Calculated properties

monoclinic Ni₃PtGe₄ (space group P2₁/m) by MACE-MPA-0 (machine-learned potential) -> lowest optical phonon at the zone centre (negative if imaginary) 62.92 cm⁻¹
CuGaSiO4 (space group Cc), +0.5% biaxial strain in the (001) plane by r2SCAN meta-GGA -> volume 11 Å³/atom
tetragonal CaMnAsBi (space group I4/mmm) by HSE03 -> largest spin moment on one atom 4.125 μB
In5GaP6 (space group P3m1), -0.75% uniaxial strain along [0001] by DFT (PBEsol) -> calculated band gap 0.5 eV
hexagonal RbC₈ (space group P6/mmm), biaxially strained by +1% in the (0001) plane by PBE+D3 -> volume 14 Å³/atom
trigonal SbGe₂BiSe₅ (space group P3m1) by rev-vdW-DF2 -> volume 26 Å³/atom
CsCl-type AuTi by DFT (PBE) -> density 11.60 g/cm³, mean distance to the nearest neighbour 2.834 Å, lattice constant a 3.272 Å, mean distance from the Au site to its 8 nearest neighbours 2.834 Å; vs measured: a = 3.254 Å (diffraction)
cubic AuZr₃ (space group Pm3̄n), with the lattice vectors of Ta₃Au by DFT (PBE) (remark: without LO-TO splitting) -> top optical phonon 280 cm-1